Calculated properties

PtVSe4 (C2/m), +2.4% (100) biaxial strain | vdW-DF-cx | calculated energy band gap 0.00 eV
Al3GaTiZr3 (Pm) | DFT-PBEsol | calculated energy band gap 0.00 eV
κ-AlCo3C (Pm-3m), under +4.5% shear between [110] and [001] | DFT-PBEsol | calculated energy band gap 0.00 eV
PbSi2 (P3m1) | SCAN | calculated energy band gap 0.00 eV
ScTaO4 (P-4m2), at 3 GPa | DFT (LDA) | calculated energy band gap 2.41 eV
Cd2SeTe (R3m), -2% biaxial strain in the (0001) plane | DFT-PBEsol (remark: doubtful: the gap is so narrow that the bands may be crossed or inverted) | calculated energy band gap 0.07 eV
aluminium nitride | r2SCAN+rVV10 | calculated energy band gap 4.92 eV [measured: band gap 6.28 eV (wurtzite, 300 K)]
hafnium zirconate (P-4m2) | WC | calculated energy band gap 4.22 eV
Sb2SeTe2 (R3m), [1-100] axis strained uniaxially by +1% | DFT-HSE06 | calculated energy band gap 0.26 eV [measured: unstrained Sb2SeTe2 (alloy, R-3m): band gap 0.24 eV (300 K, infrared transmission)]
In2GaPAs2 (Cm) | DFT-HSE06 | calculated energy band gap 1.00 eV
Ag2KCs3Sb2 (Pm), +3% (001) biaxial strain | DFT-PBE | calculated energy band gap 1.02 eV
CGeSi14 (P-42m) | DFT-HSE06 | calculated energy band gap 0.76 eV